PW91 predicts that MoSiC₂ (space group P3m1, No. 156) has an average DOS within approximately ±0.4 eV of the Fermi level of 0.404 states/eV per atom.
GGA-PBE gives a (110)-oriented film of GaLi₂PTe (about 10 Å thick (on the ordered crystal's own axes)) an E_vac − E_F of 4.55 eV.
DFT-LDA gives the (111) facet of L12 Ga₃Lu (4.8 Å film) (remark: doubtful) an average DOS within approximately ±0.2 eV of the Fermi level of 0.601 states/eV per atom.
r2SCAN+rVV10 predicts that a Sn-for-Zn substitution (site 2 of 2) in ordered Mg₀.₂Zn₀.₈O (space group I4/mmm, No. 139) (1 in 20) (remark: doubtful: it includes the strain energy of another functional's geometry) has a substitution energy of 2.98 eV.
GGA-PBEsol predicts that Cu₂CoRu (space group P3m1, No. 156) has an average DOS within approximately ±0.2 eV of the Fermi level of 0.953 states/eV per atom, an average Fermi velocity of 3.172 10⁵ m/s, an electron spin polarization in an energy window around E_F of -18.74 % and a largest local magnetic moment (spin contribution) of 1.177 Bohr magnetons.
HSE06+D3(BJ) gives Se substituting for As in a sheet of As (under +2% of biaxial strain in its plane, 1 in 32) a calculated HOMO-LUMO energy gap ΔE_HL of 0.148 eV and a largest local magnetic moment (spin contribution) of 0.172 Bohr magnetons.
HSEsol predicts that Mg2ZnCuO4 (space group Pm) has a calculated energy band gap of 0.00 eV.
GGA-PBE predicts that a neutral C-site vacancy in ordered Sn₀.₇₅Si₀.₂₅C (space group P4̄3m, No. 215) (32-atom cell) (remark: doubtful: the moment doesn't fit the electron count, so bands are partly filled on this k-mesh) has a total magnetic moment per cell of 0.640 Bohr magnetons and a largest local magnetic moment (spin contribution) of 0.292 Bohr magnetons.
GGA-PBE predicts that the (010) facet of ordered GeS₀.₅Te₀.₅ (space group Cm, No. 8) (4.0 Å film) has an ionization potential (IP) of 4.98 eV.
GGA-PBEsol predicts that the (110) facet of blue gold (In₂Au) (4.6 Å film) has a surface formation energy of 0.70 J/m^2.
PET-OMat-S+D3(BJ) (machine-learned potential) gives a two-dimensional structure of BiSb₃SeTe₅ (space group Cm, No. 8) (2 layers) an energy of cleavage of 0.40 J/m^2.
r²SCAN gives the (010) facet of In₄O₃Te₃ (space group Cm, No. 8) (4.2 Å film) a CBM depth below vacuum of 4.02 eV.
r²SCAN gives a neutral Lu-site vacancy (site 1 of 2) in NbTaLu₂O₈ (space group P2, No. 3) (24-atom cell) an average outward displacement of the defect's nearest neighbors of 0.158 Å and a maximum host-atom displacement of 0.301 Å.
r²SCAN gives the (112̄0) facet of Al₄GaAs₃Sb₂ (space group R3m, No. 160) (4.2 Å film) a CBM depth below vacuum of 3.64 eV.
As measured, bulk Mg2Ge (Fm-3m) has a band gap of 0.53 eV (300 K, indirect). HSE06@PBE gives the (111) facet of antifluorite dimagnesium germanide (7.3 Å film) a calculated energy band gap of 1.16 eV.
optB88-vdW gives a neutral native Mn interstitial in Ga₄Mn (space group Im3̄m, No. 229) (30-atom cell) an average DOS within approximately ±0.4 eV of the Fermi level of 0.442 states/eV per atom, an electron spin polarization in an energy window around E_F of -23.69 %, a total magnetic moment per cell of 1.317 Bohr magnetons and a largest local magnetic moment (spin contribution) of 1.395 Bohr magnetons.
r2SCAN+D3(BJ) predicts that neutral antisite Sb on the Pt sublattice in pyrite-type platinum diantimonide (space group Pa3̄, No. 205) (48-atom cell) has an average DOS within approximately ±0.4 eV of the Fermi level of 0.182 states/eV per atom.
r2SCAN+SOC gives TaTiN₂ (space group P3̄m1, No. 164) an average DOS within approximately ±0.2 eV of the Fermi level of 0.562 states/eV per atom and an average Fermi velocity of 3.464 10⁵ m/s.
Experiment gives HfSe2 (P-3m1) a band gap of 1.31 eV (20 K, transmittance and thermoreflectance). HSE06@PBE predicts that 1T-hafnium(IV) selenide (space group P3̄m1, No. 164) has a calculated energy band gap of 1.03 eV.
PBE+D4 gives lithium tetraselenophosphate (space group I4̄2m, No. 121) a hole effective mass m_h* harmonically averaged over directions of 0.912 m₀.
MACE-MPA-0 (machine-learned potential) gives GaPd₂Sb (space group Pmn2₁, No. 31) a frequency of the lowest Γ-point optical mode (negative values denote imaginary frequencies) of 67.15 cm^-1.
rev-vdW-DF2 predicts that the (112̄0) facet of AlBN₂ (space group R3m, No. 160) (5.7 Å film) has an ionization potential (IP) of 5.39 eV.
revPBE gives the (001) facet of rutile vanadium(IV) oxide (space group P4₂/mnm, No. 136) (7.0 Å film) (remark: doubtful: it includes the strain energy of another functional's geometry) a surface formation energy of 1.08 J/m^2.
r²SCAN gives the (110) facet of zinc-blende aluminium arsenide (space group F4̄3m, No. 216) (4.1 Å film) (remark: doubtful: it includes the strain energy of another functional's geometry) a surface formation energy of 0.69 J/m^2.
GGA-PBEsol predicts that the (010) surface of TaVO5 (space group P21/m) (3.7 Å film) has a surface formation energy of 0.53 J/m^2.
Measurements on Co2Si (Pnma) find a volume of 10.89 Å³/atom (diffraction). GGA-PBEsol predicts that orthorhombic dicobalt silicide has an atomic volume of 10.2 Å^3/atom.
Experimentally, MgO (Fm-3m) has an electron affinity of 1 eV. HSE06@PBE gives the (110) facet of zinc-blende magnesium monoxide (8.0 Å film) a CBM depth below vacuum of 2.30 eV.
r2SCAN+D3(BJ) gives a neutral Ba-site vacancy in TaLaBa₂O₆ (space group R3̄, No. 148) (30-atom cell, from the pure elements) an E_form of 9.55 eV.
GGA-PBE predicts that Sn₃In (space group Fm3̄m, No. 225) (remark: doubtful: the k-mesh, or the interpolation on it, may be too coarse) has an E_f of 0.07 eV atom⁻¹.
GFN1-xTB (tight binding) predicts that WZrS4 (space group P-6m2) (remark: doubtful: it relaxed to a cell whose proportions differ from the given one's by over 8%) has an average DOS within approximately ±0.4 eV of the Fermi level of 0.309 states/eV per atom.
SevenNet-0 (machine-learned potential) predicts that the (100) surface of VNbS4 (space group Cmmm) (16.4 Å film) has a surface formation energy of 0.13 J/m^2.
r2SCAN+SOC gives a (110) film of PdAu (about 10 Å thick ({100} on the underlying cubic axes), with Ag for the outermost Au) a calculated energy band gap of 0.00 eV.